1. Rb3K2AuBi2 [R-3m], neutral Rb-on-Au antisite, 32-atom cell: evGW0@r²SCAN theoretical maximum bandgap in the neighbourhood of the Fermi energy 0.789 eV, theoretical electronic gap between occupied and empty levels 0.789 eV
2. InGaSe2 [P-6m2], Br substituting for Se (site 2 of 4), 1 in 24: vdW-DF2 (remark: doubtful: the k-points may have missed a band edge, or a crossing of bands) theoretical maximum bandgap in the neighbourhood of the Fermi energy 0.267 eV, theoretical electronic gap between occupied and empty levels 0.000 eV
3. thortveitite-type Sc2Ge2O7 [#12], substitutional Li impurity at the Ge site, substituted fraction x = 1/6: HSE06 theoretical maximum bandgap in the neighbourhood of the Fermi energy 3.139 eV, theoretical electronic gap between occupied and empty levels 2.510 eV, total magnetic moment per cell 3 μB, maximum site-projected spin moment 0.832 μB
4. Pb6S2Se3Te [#164], neutral Te antisite on the S site, 48-atom host supercell: LDA theoretical maximum bandgap in the neighbourhood of the Fermi energy 0.286 eV, theoretical electronic gap between occupied and empty levels 0.286 eV
5. ZnTe [F-43m], Ga substituting for Zn, 12.5% Ga: r²SCAN+D4 theoretical maximum bandgap in the neighbourhood of the Fermi energy 0.789 eV, theoretical electronic gap between occupied and empty levels 0.000 eV [lab value: undoped ZnTe (F-43m): band gap = 2.26 eV (298 K)]
6. LuSi2NbO8 [#82], neutral missing Nb atom, 48-atom host supercell: DD-r²SCANH theoretical maximum bandgap in the neighbourhood of the Fermi energy 1.682 eV, theoretical electronic gap between occupied and empty levels 0.000 eV, total magnetic moment per cell 5 μB, maximum site-projected spin moment 0.520 μB
7. MgGa2Se2Te2 [#1]: HSE06 theoretical maximum bandgap in the neighbourhood of the Fermi energy 2.420 eV, theoretical electronic gap between occupied and empty levels 2.420 eV
8. ZnSb2Te [#160], substitutional Se impurity at the Te site, substituted fraction x = 1/7: HSE06+D3(BJ) theoretical maximum bandgap in the neighbourhood of the Fermi energy 0.299 eV, theoretical electronic gap between occupied and empty levels 0.299 eV
9. ilmenite-type MgSiO3: DD-RSH-CAM theoretical maximum bandgap in the neighbourhood of the Fermi energy 10.49 eV, theoretical electronic gap between occupied and empty levels 10.49 eV [lab value: MgSiO3 (enstatite, Pbca): band gap = 8.8 eV (300 K, normal-incidence specular reflectance)]
10. InGaZnO4 [#160], neutral interstitial S atom, 28-atom host supercell: HSE06 theoretical maximum bandgap in the neighbourhood of the Fermi energy 2.256 eV, theoretical electronic gap between occupied and empty levels 2.256 eV [lab value: undoped InGaZnO4 (phase not stated): band gap = 3.4 eV]
11. Sc2Ni2O7 [#227], substitutional Co impurity at the Ni site, substituted fraction x = 1/8: HSE06 theoretical maximum bandgap in the neighbourhood of the Fermi energy 2.060 eV, theoretical electronic gap between occupied and empty levels 2.060 eV, total magnetic moment per cell 1 μB, maximum site-projected spin moment 1.017 μB
12. Ge6SSe3Te2 [#1], neutral S self-interstitial, 36-atom host supercell: HSE06 theoretical maximum bandgap in the neighbourhood of the Fermi energy 0.530 eV, theoretical electronic gap between occupied and empty levels 0.530 eV
13. TlGeI3 [#62]: DD-r²SCANH theoretical maximum bandgap in the neighbourhood of the Fermi energy 2.804 eV, theoretical electronic gap between occupied and empty levels 2.804 eV
14. high-temperature hexagonal BaAl2O4, substitutional Zr impurity at the Al site, substituted fraction x = 1/12: r²SCAN+D3(BJ)-ATM theoretical maximum bandgap in the neighbourhood of the Fermi energy 3.459 eV, theoretical electronic gap between occupied and empty levels 0.659 eV [lab value: BaAl2O4 (P63): optical gap = 6.5 eV (roughly, at 10 K, by ultraviolet excitation spectroscopy, on a powder)]
15. CuBC4N4 [#215]: HSE06 theoretical maximum bandgap in the neighbourhood of the Fermi energy 4.852 eV, theoretical electronic gap between occupied and empty levels 4.852 eV
16. GeSi2O6 [#15]: r²SCAN theoretical maximum bandgap in the neighbourhood of the Fermi energy 5.423 eV, theoretical electronic gap between occupied and empty levels 5.423 eV